With r²SCAN, we obtain for orthorhombic Ta2B2Bi (Pmmn, orthorhombic) a shear elastic modulus of 42 GPa and a Young's modulus of 106 GPa.

Calculations on tetragonal CuMg15Ni16O32 (I4/mmm, tetragonal) with r2SCAN+U yield an average volume per atom of 9.2 Å³ per atom.

With r²SCAN, we obtain for tetragonal CrNb4Te4 (I4/m, tetragonal) (no spin) a heat of formation of -0.39 eV atom⁻¹.

With r²SCAN, we obtain for Mg4HfSn4GeF30 (P1) an average volume per atom of 13.9 Å³ per atom.

With r²SCAN, we obtain for Ca2Y4Ir4Ge3Si3 (Cm) a heat of formation of -0.99 eV atom⁻¹.

With DD-r2SCANH with spin-orbit coupling, we obtain for rhombohedral NaGaO2 (R-3m, rhombohedral) an offset of the lowest direct gap above the band gap computed with DD-r²SCANH of 0.21 eV.

With the study of a defect (r2SCAN+rVV10, against HSE06's band edges), we obtain for the hydrogen interstitial (H_i) in monoclinic CaSc2Te4 (P2/m, monoclinic) a ΔHf of the defect at EF = E_VBM + Eg/2 in its most favorable growth limit of 1.60 eV.

With HSE06, we obtain for tetragonal BeO (P42/mnm, tetragonal) a theoretical lowest direct bandgap of 9.13 eV. In the lab, BeO (P63mc) shows a band gap of 10.6 eV.

Calculations on orthorhombic perovskite CuSeO3 with r2SCAN+U yield a maximum local moment m_max of 0.70 μ_B, a Js of 0.20 T and an energy advantage of parallel spin alignment over the best alternative arrangement of 3 meV per magnetic atom. In experiments on it, the saturation moment per atom is 0.16 μB (powder, SQUID magnetometry in 1 T). In experiments on CuSeO3 (monoclinic, P21/c), the ordered moment is 0.46 μB (for Cu, 1.5 K, neutron diffraction).

Calculations on orthorhombic PrNdF6 (Pmc21, orthorhombic) with r²SCAN yield an average volume per atom of 13.6 Å³ per atom.

Calculations on SnNb2O6 (C2/c) with r2SCAN+rVV10 yield a magnetic moment per atom of 0.00 μ_B/atom.

Calculations on Sr2SnSe3 (C2/m) with r2SCAN+rVV10 yield an average volume per atom of 29.5 Å³ per atom.

Calculations on cubic Y2Pd(211) (Fd-3m, cubic) with r²SCAN yield a surface energy σ of 1.14 J m-2.

With the study of a defect (r2SCAN, against HSE06's band edges, with one trapped carrier's self-interaction removed), we obtain for lithium incorporated on the magnesium sublattice (Li_Mg) in orthorhombic ordered Mg0.5Zn0.5O (Pmc21, orthorhombic) a ΔHf of the defect at EF = E_VBM + Eg/2 in its most favorable growth limit of 0.70 eV.

With r²SCAN, we obtain for triclinic Ca4Cd3ZnHf8O24 (P-1, triclinic) a heat of formation of -3.20 eV atom⁻¹.

Calculations on monoclinic ordered Mg0.3Zn0.7F2(10-5) (P2/m, monoclinic) with r²SCAN yield a surface energy σ of 0.63 J m-2.

Calculations on ErCl2 (F-43m) with r2SCAN+D4 yield a bulk modulus B of 32 GPa.

With the study of adsorption in the RPA (on RPBE's orbitals and structures), we obtain for tetragonal Y2NiAg2(001) (I4/mmm, tetragonal) (sites: 2) a RPA energy of H at the top site relative to its most stable non-top site of 0.35 eV.

Calculations on a neutral vacant nitrogen site (Va_N) in orthorhombic AlBN2 (Pna21, orthorhombic) with r²SCAN yield a change in total supercell magnetisation on introducing a vacancy of 1 μ_B.

With HSE06, we obtain for tetragonal CuAl2PS2 (I-4m2, tetragonal) a theoretical lowest direct bandgap of 2.27 eV.

With r²SCAN, we obtain for hexagonal SrNb3O6(0001) (P63/mcm, hexagonal) an E_vac − EF of 1.63 eV.

Calculations on Pd4GaAl4 (R-3m) with PBEsol yield a shear elastic modulus of 59 GPa and a Young's modulus of 157 GPa.

Calculations on trigonal NiHf3S6 (P31m, trigonal) with r²SCAN yield a magnetic moment per atom of 0.00 μ_B/atom.

Calculations on monoclinic ordered PtAs0.5P1.5 (P21, monoclinic) with r²SCAN yield a heat of formation of -0.72 eV atom⁻¹.

With rev-vdW-DF2, we obtain for monoclinic BS (C2/m, monoclinic) a heat of formation of -0.46 eV atom⁻¹.

With r²SCAN, we obtain for Y2HfO5 (Pnma) an average volume per atom of 13.7 Å³ per atom.

Calculations on triclinic Na2Mg3Fe5O10 (P-1, triclinic) with r2SCAN+U+rVV10 yield an average volume per atom of 10.0 Å³ per atom.

Calculations on the hydrogen interstitial (H_i) in orthorhombic Na4TiO4 (Cmcm, orthorhombic) with r2SCAN, against HSE06's band edges yield a donor CTL below the CB minimum of 1.40 eV, a distance of the deepest charge transition level from the closer band edge of 1.40 eV and a ΔE_form(H_i, q = +1, EF = E_VBM) for a H2 gas reservoir of -1.81 eV.

With r²SCAN, we obtain for orthorhombic CaMg2Zr3N6(130) (Fddd, orthorhombic) a surface energy σ of 1.12 J m-2.

With r²SCAN, we obtain for cubic Pt3Ga3Ge4(321) (Im-3m, cubic) a surface energy σ of 0.76 J m-2.

With r2SCAN+rVV10, we obtain for a (203)-oriented surface of tetragonal (CO2)(SO2F2) (P-421m, tetragonal) a surface energy σ of 0.11 J m-2.

Calculations on tetragonal NbPt (P4/nmm, tetragonal) with r²SCAN yield a magnetic moment per atom of 0.00 μ_B/atom.